compound & symmetry & case & observed & theory & volume [Å3/atom] \\
\hline
SrPdO3 & Pm-3m & no spin & - & r²SCAN & 12.5 \\
hexagonal Li$_2$TaNbO$_4$ & P$\bar{6}$m2 & - & - & r²SCAN & 9.5 \\
EuVO4 & I41/a & - & - & r²SCAN & 12.3 \\
tetragonal GdAg$_2$Si$_2$ & I4/mmm & - & - & r²SCAN & 18.6 \\
RbVMo2O8 & P-3m1 & - & - & r2SCAN+U & 17.5 \\
quadruple perovskite LaCu$_3$Fe$_4$O$_{12}$ & - & - & volume = 10.21 Å³/atom (100 K, diffraction) & r²SCAN & 9.9 \\
trigonal AgGeI$_3$ & P3m1 & - & - & r2SCAN+D4 & 35.8 \\
TiGe2 & I4/mmm & - & TiGe2 (Fddd): volume = 15.97 Å³/atom (diffraction) & r²SCAN & 16.1 \\
TiV2Ni4Pt3 & Cm & - & - & r²SCAN & 12.9 \\
orthorhombic SrAg$_2$ZrSe$_4$ & I222 & - & - & HSEsol & 26.2 \\
CsSi2O3N & Imma & - & - & r2SCAN+rVV10 & 15.3 \\
cubic Ni$_3$ZnN & Pm$\bar{3}$m & - & - & GGA-PBE & 10.7 \\
triclinic LaFe$_2$Si$_2$O$_8$ & P1 & - & - & r2SCAN+U & 13.5 \\
tetragonal Fr$_2$InBr$_5$ & P4/mmm & - & - & r²SCAN & 42.9 \\
LiFeSiO4 & Pc & - & - & r2SCAN+U & 12.1 \\
monoclinic K$_2$TiAt$_6$ & P2$_1$/c & non-spin-polarized & - & r2SCAN+rVV10 & 41.4 \\
monoclinic Cs$_3$Cu$_2$O$_5$ & C2/m & - & - & r²SCAN & 23.6 \\
Rh5Cu2Ga3 & R-3m & - & - & r²SCAN & 13.2 \\
triclinic Cu$_7$Mn$_2$O$_8$ & P$\bar{1}$ & - & - & r²SCAN & 12.7 \\
orthorhombic CrCl$_2$ & Immm & - & CrCl2 (Pnnm): volume = 23.00 Å³/atom (diffraction) & r2SCAN+U+rVV10 & 25.9 \\
hexagonal NaLa$_2$Cu$_3$P$_3$ & P6$_3$/mcm & - & - & r²SCAN & 19.6 \\
Co2CrBr6 & Pnnm & - & - & r2SCAN+U & 25.7 \\
tetragonal Fe$_2$Co$_4$B$_3$ & I4/mcm & - & - & r²SCAN & 8.8 \\
orthorhombic RbKPd & Fmmm & - & - & r²SCAN & 36.4 \\